Computed values

- NaNdO₂ (I4₁/amd, No. 141): HSE06 (remark: 4f levels left out) computed direct gap E_g^dir 4.99 eV, computed band-gap energy (incl. SOC) 4.89 eV
- Y2CoAl8 (P4/mmm), (001) surface, no spin: r²SCAN specific surface energy 1.2 J m-2
- Sc₄Mg₃Cu (P4/mmm, No. 123): r²SCAN modulus of elasticity in shear 30 GPa, Young's modulus (Y) 77 GPa
- Sc2Ir6B (Fm-3m), (311) surface: r²SCAN specific surface energy 2.9 J m-2
- WRh6Sn (P4/mmm), (112) surface: r²SCAN specific surface energy 2.1 J m-2
- (100)-oriented Na₂Bi₄O₇ surface (C2/c, No. 15): r2SCAN+rVV10 specific surface energy 0.4 J m-2
- Sn₂Te₃ (P3̄m1, No. 164): Eliashberg theory (on r2SCAN's linear response, with PBEsol's spin-orbit correction) linear specific heat coefficient γ_el (r2SCAN, incl. any SOC correction) 9.64 mJ/(mol K²), T_c (anisotropic Eliashberg, r2SCAN, any SOC correction included) 2.5 K, electron-phonon coupling parameter λ_el-ph 0.75, superconducting transition temperature from isotropic Eliashberg theory 2.4 K, superconducting gap variation across the Fermi surface (r2SCAN, SOC-corrected where applicable) 45 %, clean-limit London penetration depth (r2SCAN, with any spin-orbit correction) 74 nm
- rock-salt PbSe (Fm-3m): Slack's formula on r2SCAN's elastic constants lattice thermal conductivity at 300 K from the Slack model 9.6 W m-1 K-1; vs experiment: thermal conductivity 1.7 W/(m K) (lattice part, approximate)
- Ca5As4P4 (C2/m): r2SCAN+rVV10 total magnetic moment per atom 0.0 μB/atom
- aluminum sulfide (Al₂S₃) (R3̄c, No. 167): r2SCAN's bands fitted to HSE06's (with spin-orbit coupling) electronic band gap used (HSE06 hybrid functional, spin-orbit effects included) 3.39 eV
- Mg₃SeS₂ (Cc, No. 9): r²SCAN crystal density 2.52 g/cc, energy relative to competing phases 25 meV per atom, atomization energy per atom 3.84 eV atom⁻¹
- wurtz-kesterite CZTS: Boltzmann equation in r2SCAN coherence fraction κ_C/(κ_P + κ_C) at 300 K from r2SCAN BTE calculations 1.97 %, lattice thermal conductivity anisotropy ratio κ_max/κ_min at 300 K (BTE, r2SCAN) 1.13, lowest directional κ_L at 300 K (r2SCAN, phonon BTE) 8.04 W m-1 K-1, average relative linewidth ⟨Γ/ω⟩ at 300 K from the r2SCAN phonon Boltzmann equation 2.24 %, r2SCAN direction-averaged lattice thermal conductivity κ_L at 300 K 8.49 W m-1 K-1; vs experiment: Cu2ZnSnS4 (I-4): thermal conductivity 5.1 W/(m K) (single crystal, 295 K, 3-omega method)
- GeSb2Te4 (R3m): r2SCAN+rVV10 modulus of elasticity in shear 22 GPa, Young's modulus (Y) 53 GPa
- ordered CaTe₀.₅S₀.₅ (R3m, No. 160), temperature: 300, grain: 20, mass of: S, mass: 79.0: Boltzmann equation in r2SCAN+rVV10, with S's mass set to 79 coherence fraction κ_C/(κ_P + κ_C) at 300 K from r2SCAN BTE calculations with one element's mass modified 2.37 %, four-phonon contribution to the total scattering rate of heat-carrying phonons at 300 K with one element's mass modified (BTE, r2SCAN) 11.4 %, κ-weighted median phonon MFP at 300 K with mass substitution on one element (Boltzmann transport, r2SCAN meta-GGA) 10.4 nm, BTE-calculated LTC along the a axis at 300 K using r2SCAN with one element assigned a different mass 2.85 W m-1 K-1, r2SCAN lattice thermal conductivity κ_lat in the b direction at 300 K from the Boltzmann transport equation with one element's mass altered 2.85 W m-1 K-1, phonon thermal conductivity in the c direction at 300 K from the BTE with r2SCAN force constants and one element assigned a different mass 1.30 W m-1 K-1
- HoTaC2 (R-3m): r2SCAN, from the optical spectrum intraband plasma frequency 3.38 eV
- double perovskite Sr₂CaMoO₆: r2SCAN+rVV10 crystal density 4.95 g/cc, energy relative to competing phases -25 meV per atom, atomization energy per atom 5.91 eV atom⁻¹
- Be₂SnGeP₄ (I4̄, No. 82): ensemble Monte Carlo (on r2SCAN's valleys corrected by HSE06) (remark: with couplings borrowed from higher states) electron drift velocity v_d at E = 100 kV/cm 1.07 10⁷ cm/s
- Pd₄V₂O₉ (P3̄c1, No. 165): r2SCAN+U computed electronic band gap 0.0 eV
- CaHgO₂ (R3̄m, No. 166): r²SCAN optical dielectric constant calculated with r2SCAN 3.92
- (021)-oriented beta-gallium surface: r²SCAN work function φ 4.0 eV; vs experiment: Ga (Cmce): work function 4.25 eV
- Sn3WO6 (C2/c): HSE06 total magnetic moment per atom 0.0 μB/atom
- MgHg₂Te₃ (Imm2, No. 44): r2SCAN with spin-orbit coupling energy separation between the valence-band maximum and the split-off band in r2SCAN 0.759 eV, spin splitting at the top of the valence band with the r2SCAN meta-GGA 0.000 meV, linear spin-splitting coefficient at the valence band maximum (r2SCAN) 0.05 eV Å, Rashba character of the spin texture around the valence band maximum in r²SCAN 0.00 %, CB-edge spin splitting Δ_c from r2SCAN 0.000 meV
- Cd₅OS₄ (I4̄m2, No. 119): perturbation theory (r2SCAN) ε_∞ used in AMSET 5.7
- Ti4N5 (I4/m): isotropic Eliashberg theory in r2SCAN superconducting transition temperature from isotropic Eliashberg theory 13.3 K
- Ga₂Ge₂O₇ (C2/c, No. 15): r2SCAN+rVV10 modulus of elasticity in shear 55 GPa, Young's modulus (Y) 140 GPa
- alpha-cadmium indium selenide: HSE06 computed electronic band gap 1.8 eV; vs experiment: band gap 1.55 eV (photocurrent spectral response in a photoelectrochemical cell)
- Hf2ZrPb (Cmcm), (010) surface: r²SCAN specific surface energy 1.1 J m-2
- Hf₂TiCo₂Si₃ (Cmcm, No. 63): r²SCAN (remark: the magnetic order is undecided) total magnetic moment per atom 0.0 μB/atom
- Cu₆TiO₈ (I422, No. 97): Boltzmann equation in r2SCAN+U (remark: without scattering by spins) lattice thermal conductivity anisotropy κ_max/κ_min at 300 K (r2SCAN+U, BTE) 1.00, lattice thermal conductivity along the least conductive direction at 300 K (BTE, r2SCAN+U) 6.71 W m-1 K-1, mean phonon thermal conductivity κ_ph at 300 K calculated using r2SCAN with a Hubbard U correction 6.72 W m-1 K-1
- ordered ZnTe₀.₈S₀.₂ (Imm2, No. 44): r²SCAN modulus of elasticity in shear 27 GPa, Young's modulus (Y) 69 GPa
- Ho₂IrCu (P2₁/m, No. 11): r²SCAN electron-phonon resistivity at 300 K 37 μΩ·cm
- (123̄2)-oriented ordered Ta₁.₅Nb₁.₅Sn surface (R32, No. 155): r²SCAN specific surface energy 2.0 J m-2